| formula | space group | case | functional | remark | result | experiment |
|---|---|---|---|---|---|---|
| MgHgZn2Te2Se2 | P1 | - | DFT (PBEsol) | - | shear modulus (Hill average) 18.66 GPa; Young's modulus (Hill average) 49.72 GPa; highest zone-centre vibration of the computed cell 280.1 cm⁻¹; energy of mixing from MgHgZn2Te4 and MgHgZn2Se4 in the I-4 structure 8.198 meV/atom; Poisson's ratio (Hill average) 0.333; longitudinal speed of sound in a polycrystal 3.586 km/s | - |
| Mg5Sn2 intermetallic | C2/c | point defect Vac_Sn^0, periodic cell with 28 atoms | r²SCAN+SOC | - | density of states within about 0.4 eV of the Fermi level 0.347 states/eV per atom | - |
| HgZn2Se2Te (11-20) surface | P3m1 | 4.2 Å thick layer | HISS | - | calculated band gap 3.0 eV | - |
| BaPbHgO2Br2 | Cm | neutral Br-on-Pb antisite, 28-atom cell, from the pure elements | DFT (PBEsol) | - | defect formation energy 3.6 eV | - |
| chalcopyrite CuBSe2 | I-42d | Bi substituting for Cu, 1 in 10 | DFT-LDA | doubtful: it includes the strain energy of another functional's geometry | substitution energy 4.2 eV | - |
| SbAsSe4 | Cm | - | DFT-LDA | - | calculated band gap 0.5 eV | - |
| wolframite-type magnesium wolframate | - | point defect Sc_Mg, 1 of 4 replaced | r2SCAN meta-GGA | - | calculated widest gap near the Fermi level 3.555 eV; calculated gap between filled and empty levels 0.093 eV | undoped MgWO4 (wolframite, monoclinic, P2/c): band gap 4.06 eV |
| tin titanium telluride Sn3TiTe8 | R-3m | - | rev-vdW-DF2 | - | volume 31 Å³ per atom | - |
| Zn25Fe2Se27 | Imm2 | close pair | r²SCAN+rVV10 | - | calculated widest gap near the Fermi level 0.683 eV; calculated gap between filled and empty levels 0.683 eV | - |
| Cu2AlBSe4 | I-4 | - | PET-MAD-S 1.6 (machine-learned potential) | without LO-TO splitting | top optical phonon 526 cm⁻¹ | - |
| ordered Ga0.6Al0.4As (100) surface | I-4m2 | 6.0 Å thick layer | DFT-LDA | - | ionization potential 5.3 eV | - |
| CaPdPtAu4 | I-4m2 | - | HISS+SOC | - | calculated band gap 0.0 eV | - |
| Au3Cu intermetallic | I4/mmm | - | HSE06 hybrid DFT | - | calculated band gap 0.0 eV | Au3Cu (ordered L1_2, Pm-3m): band gap 0 eV (metallic, no gap) |
| rubidium lithium lead chloride RbLiPbCl6 | P312 | (11-20) slab, 9.9 Å thick layer | HSE06 hybrid DFT | - | calculated smallest direct gap 1.559 eV | - |
| Nb4AlGeC2 | P-6m2 | - | DFT (PBEsol) | - | density of states within about 0.2 eV of the Fermi level 0.377 states/eV per atom | - |
| potassium silver fluoride K3Ag2F7 | Ccce | - | SevenNet-0 (machine-learned potential) | - | energy of formation -2.0 eV per atom | - |
| Ti2CoGa3 intermetallic | P6_3/mmc | (10-10) slab, 13.0 Å thick layer | r2SCAN meta-GGA | - | mean distance to the nearest neighbour 2.564 Å; distance between the film's outermost nuclei 11.98 Å; shortest distance between two atoms 2.434 Å | - |
| Ag5CuAl4 intermetallic | Pm | point defect Au_Ag (site 4 of 5), 1 of 20 replaced | r²SCAN+SOC | - | density of states within about 0.4 eV of the Fermi level 0.251 states/eV per atom | - |
| Rb2IrO2F4 (110) surface | C2/m | 10.3 Å thick layer | DFT (PBEsol) | - | surface energy 0.2 J/m² | - |
| Ra2Na3AgSi2S8 | P2 | - | HSE12s | - | median energy of the optical transitions 7.635 eV | - |
| Ta3Mo2 intermetallic | I4/mmm | point defect Pb_Mo, 1 of 10 replaced | DFT-LDA | - | density of states within about 0.4 eV of the Fermi level 0.714 states/eV per atom | - |
| Pb5Sn3SSe7 | Pm | point defect Se_Pb^0 (site 2 of 5), periodic cell with 32 atoms | HISS+SOC | doubtful: the k-points may have missed a band edge, or a crossing of bands | calculated widest gap near the Fermi level 0.309 eV; calculated gap between filled and empty levels 0.309 eV | - |
| Nb8CN4 | P4/mmm | Cl substituting for C, 1 in 4 | r²SCAN+SOC | - | density of states within about 0.4 eV of the Fermi level 0.567 states/eV per atom | - |
| cadmium zinc telluride CdZn2Te3 | Imm2 | - | PET-OMat-S (machine-learned potential) | - | bulk modulus 39 GPa | - |
| baddeleyite-type TaNO | - | point defect Pt_Ta, 1 of 8 replaced | r2SCAN meta-GGA | - | substitution energy 9.0 eV | - |
| ordered CuIn1.5Ga0.5 | P-4m2 | point defect O_i^0, periodic cell with 24 atoms | r²SCAN+D3(BJ)-ATM | - | density of states within about 0.4 eV of the Fermi level 0.309 states/eV per atom | - |
| ScNiCu intermetallic | I4mm | - | PET-OMat-S (machine-learned potential) | - | bulk modulus 111 GPa | - |
| magnesium titanium aluminum sulfide Mg2Ti3AlS8 | R-3m | point defect Vac_Ti^0, 28-atom host supercell, chemical potentials taken from the elemental phases | TM | doubtful: it includes the strain energy of another functional's geometry | defect formation energy 3.8 eV | - |
| TaNb3Al12 | P2/m | - | optB86b-vdW | - | density of states within about 0.4 eV of the Fermi level 0.174 states/eV per atom | - |
| scandium indium nitride Sc2InN3 | Pmmn | (100) slab, 9.6 Å thick layer | DFT-LDA | - | electron affinity 4.1 eV | - |
| Mg3YScCo2 intermetallic | C2/m | - | vdW-DF-C09 | - | density of states within about 0.4 eV of the Fermi level 0.848 states/eV per atom | - |
| Mn4Fe2Pd2Co3Ni | I4mm | - | DFT (PBEsol) | - | volume 12 Å³ per atom | - |